Simulation summary

* CaTaN₂ (R3̄m), (101̄0) surface plane, 9.1 Å film: LDA work function Φ 3.36 eV
* AgBiW₂O₈ (C2/m), neutral vacancy on the oxygen sublattice (site 1 of 5), 24-atom cell, from the pure elements: HSE06 (remark: doubtful: it includes the strain energy of another functional's geometry) defect formation enthalpy ΔH_f 4.20 eV
* Hf₃TaS₇Se (P3m1): LDA (remark: doubtful) mean density of states in a window of roughly ±0.4 eV centred on E_F 0.227 states/eV per atom
* NdTeCl (P4/nmm): PBEsol volume 26.1 Å³ per atom
* Sb₄S₃Te₃ (Cm): rev-vdW-DF2 volume 28.3 Å³ per atom
* ZrS₂I₂ (C2/m): HISS+SOC (remark: doubtful) CBM effective mass 1.82 m_e
* Nb₄Ru₅Ir (P1̄): BEEF-vdW mean density of states in a window of roughly ±0.4 eV centred on E_F 0.717 states/eV per atom
* BaHfAsPO₈ (Cm): mBEEF (remark: doubtful) orientationally averaged effective hole mass (harmonic average) 4.363 m_e
* NaIn₂GaF₆ (Fm3̄m), neutral antisite gallium on the sodium sublattice, 40-atom cell, from the pure elements: r²SCAN defect formation enthalpy ΔH_f 3.81 eV
* YRhBi₂ (P4/nmm), neutral vacancy on the rhodium sublattice, 32-atom cell, from the pure elements: PBEsol defect formation enthalpy ΔH_f 0.29 eV
* Rh2O3(II)-type In₂O₃: r²SCAN volume 12.4 Å³ per atom [observed: In2O3 (R-3c): volume 12.61 Å³/atom (diffraction)]
* IrRh₂CoAl₄ (R3̄m): PBEsol lowest q = 0 optical phonon frequency ν_opt (minus sign if imaginary) 146.3 cm⁻¹
* Ta₄Ru₅Zn (P4/mmm), (110) surface plane, 4.5 Å film: HSE12 (remark: doubtful: it includes the strain energy of another functional's geometry) E_surf 2.42 J m-2
* Ti₂Pt₂Pd (P4/mbm), (100) surface plane, 10.9 Å film: r²SCAN mean density of states in a window of roughly ±0.2 eV centred on E_F 0.922 states/eV per atom
* TaNbW₂S₈ (P3m1): r²SCAN+rVV10 mean density of states in a window of roughly ±0.4 eV centred on E_F 0.335 states/eV per atom
* Fe (Fm3̄m): PBEsol (remark: doubtful) volume 9.8 Å³ per atom [observed: Fe (Im-3m): volume 11.73 Å³/atom (diffraction)]